DFT results

Q: What does PET-OMAD-S (machine-learned potential) give for Ti3CN2 (space group I4/mmm)?
A: The formation energy per atom is -1.66 eV/atom.

Q: What does PBEsol give for SrCaCd4Sb4 (space group C2/m)?
A: The formation energy per atom is -0.47 eV/atom.

Q: What does PBE give for the (0001) surface of Pt2Al3 (space group P-3m1) (15.7 Å thick film)?
A: The ⟨dNN⟩ is 2.555 Å, the film thickness (nucleus to nucleus) is 14.02 Å and the shortest interatomic distance is 2.489 Å.

Task: estimate the LDA result for a neutral Li vacancy in Li2Mg4PtNi (space group R-3m) (32-atom cell).
Answer: density of states N(E) averaged over approximately EF ± 0.4 eV 0.415 states/eV per atom

Q: What does PBEsol+D3 give for LiO4I (space group I4_1/a) (remark: doubtful: it relaxed to a cell whose proportions differ from the given one's by over 8%)?
A: The average volume per atom is 11.9 Å3/atom.
In the lab, LiO4I (P21/c) shows a volume of 14.40 Å³/atom (diffraction).

Task: estimate the revPBE result for the (010) surface of ZrGa2-type TiAl2 (18.2 Å thick film).
Answer: work function Φ 3.88 eV

Q: What does PET-OMat-S (machine-learned potential) give for In2Ga2AlAs5 (space group Cm) (remark: without LO-TO splitting)?
A: The highest Γ-point phonon frequency is 336 cm⁻¹.

Q: What does PBEsol give for the (001) surface of LuGaO3 (space group C2/m) (17.9 Å thick film)?
A: The ⟨dNN⟩ is 1.902 Å, the film thickness (nucleus to nucleus) is 16.66 Å and the shortest interatomic distance is 1.790 Å.

Q: What does PBE give for PtSeTe (space group P3m1)?
A: The density of states N(E) averaged over approximately EF ± 0.2 eV is 0.374 states/eV per atom.

Task: estimate the PET-OMat-S (machine-learned potential) result for a P(C) center (site 3 of 10) in TiSiC2 (space group Cm) (1 in every 20 substituted).
Answer: ΔE_sub 0.74 eV

Task: estimate the r2SCAN result for a Fe(Cu)^{0} center in CuFeMn2O6 (space group R3) (vs. pure elements, 40 atoms/cell) (remark: doubtful: it includes the strain energy of another functional's geometry).
Answer: energy of formation -0.90 eV

Task: estimate the EAM (force field) result for fcc Pd.
Answer: bulk modulus B0 195 GPa
In experiments on it, the bulk modulus is 190 GPa (powder, X-ray diffraction in a diamond anvil cell to 80 GPa).

Q: What does PBE+D3(BJ) give for the (001) surface of α-cristobalite GeO2 (space group P41212) (7.3 Å film)?
A: The EA is 5.90 eV.

Q: What does PBE give for Ni2GeSi (space group P21/m)?
A: The density of states N(E) averaged over approximately EF ± 0.2 eV is 0.315 states/eV per atom.

Q: What does r2SCAN+rVV10 give for the (001) surface of Cr2TiS4 (space group C2/m) (5.3 Å thick film)?
A: The density of states N(E) averaged over approximately EF ± 0.2 eV is 0.406 states/eV per atom, the degree of spin polarisation around EF is 71.63 % and the highest spin moment of any atom is 2.675 Bohr magnetons.

Task: estimate the PET-OMAD-S (machine-learned potential) result for InAlSb2 (space group I-42d).
Answer: Voigt–Reuss–Hill shear modulus 23.38 GPa, Young's modulus (Voigt–Reuss–Hill average) 60.13 GPa, C11 67.13 GPa, C12 36.68 GPa, C13 36.35 GPa and C33 67.95 GPa

Task: estimate the PBE result for the (11-20) surface of wurtzite CdS (space group P6_3mc) (8.4 Å thick film).
Answer: ⟨dNN⟩ 2.505 Å, film thickness (nucleus to nucleus) 6.615 Å and shortest interatomic distance 2.477 Å

Task: estimate the WC result for the (010) surface of SnGeSi4 (space group Imm2) (12.0-Å-thick slab passivated with hydrogen).
Answer: ionization potential (IP) 4.10 eV

Q: What does PBEsol give for a (110) slab of InP (thickness ≈ 8 Å)?
A: The EA is 3.95 eV.

Task: estimate the LDA result for a N(i)^{0} center in ZnSiN2 (space group R3m) (28-site supercell).
Answer: calculated largest gap near EF 1.445 eV and calculated E_LUMO − E_HOMO 0.000 eV

Q: What does PBE give for the (11-20) surface of GaAlPSb (space group R3m) (6.1 Å thick film)?
A: The EA is 4.94 eV.

Task: estimate the PBEsol result for In4As3Sb (space group Amm2).
Answer: lattice parameter along the a axis 4.384 Å, b 8.777 Å and lattice parameter c 12.40 Å

Q: What does PBE+D3(BJ) give for a S(Mo)^{0} center in MoVS3Te (space group P3m1) (24-site supercell)?
A: The mean outward displacement of first-shell atoms from the defect site is 0.115 Å and the largest host-atom relaxation distance is 0.115 Å.

Task: estimate the PBE result for B1 ZnTe (remark: doubtful).
Answer: density of states N(E) averaged over approximately EF ± 0.4 eV 0.423 states/eV per atom